Simulation summary

GGA-PBEsol gives the orthorhombic Pd$_{3}$Te$_{2}$ (010) surface [Ibam, #72] (film thickness 10.9 Å) a work function of 4.57 eV.

HSE06+D3 predicts that a sheet of CuP2BiSe6 [R-3] (1 layer) has a calculated smallest direct gap of 2.613 eV. As measured, bulk CuP2BiSe6 (P-31c) has a band gap of 1.2 eV (powder, 295 K, diffuse reflectance).

HSEsol predicts that the SrI2-type EuI$_{2}$ (010) surface (film thickness 14.8 Å) has a calculated band gap of 3.26 eV.

LDA gives W incorporated on the Ti sublattice in cubic TiFe$_{3}$C [Pm-3m, #221] (sublattice concentration 1/8) a density of states within about 0.4 eV of the Fermi level of 0.650 states/eV per atom.

PET-OMat-S (machine-learned potential) predicts that orthorhombic Fe$_{5}$As [Cmmm, #65] has a shear modulus (Hill average) of 62.90 GPa, a Young's modulus (Hill average) of 159.4 GPa, a Poisson's ratio (Hill average) of 0.267, a longitudinal speed of sound in a polycrystal of 4.891 km/s, a transverse speed of sound in a polycrystal of 2.758 km/s and an elastic Debye temperature of 400.6 K.

r²SCAN gives Ta5Nb3Co8 [Cm] a calculated band gap of 0.00 eV.

HSE06 predicts that the (001) surface of YCuS2 [P212121] (12.4 Å film) has a calculated band gap of 2.15 eV.

optB88-vdW gives the orthorhombic Zr$_{2}$AuB$_{2}$ (110) surface [Cmmm, #65] (film thickness 6.1 Å) a calculated band gap of 0.00 eV.